{"formula": "Cd2Zn3SSe4", "sg": "R3m", "case": "under biaxial strain of -4.5% in the (11-20) plane", "xc": "HSE06", "lattice constant a [Å]": 4.022, "lattice constant c [Å]": 48.36, "density [g/cm³]": 5.426, "mean distance to the nearest neighbour [Å]": 2.419, "shortest distance from S to its first shell of neighbours [Å]": 2.299, "longest distance from S to its first shell of neighbours [Å]": 2.504}
{"formula": "Ga4TeSeS2", "sg": "R3m", "xc": "PBEsol+D3(BJ)", "calculated band gap [eV]": 0.40}
{"formula": "Cs2Li3At5", "sg": "C2/m", "case": "+3.6% biaxial strain in the (100) plane", "xc": "PBEsol", "volume [Å³/atom]": 41.6}
{"formula": "Sc2HfGa5", "sg": "I4mm", "xc": "PET-OMat-S (machine-learned potential)", "bulk modulus [GPa]": 85}
{"formula": "Cu3Ge", "sg": "Pm-3m", "xc": "PBEsol", "formation energy [eV/atom]": -0.01}
{"formula": "BaCu2Se2", "sg": "I4/mmm", "xc": "HSE06", "volume [Å³/atom]": 21.8, "measured": "volume = 21.52 Å³/atom (diffraction)"}
{"formula": "GeSi4", "sg": "Imma", "xc": "r²SCAN", "lattice constant a [Å]": 3.876, "lattice constant b [Å]": 3.878, "lattice constant c [Å]": 27.41, "density [g/cm³]": 2.982, "mean distance to the nearest neighbour [Å]": 2.367}
{"formula": "Ge2STe3", "sg": "Cm", "case": "-0.8% biaxial strain in the (001) plane", "xc": "HSE06+D3(BJ)", "volume [Å³/atom]": 30.1}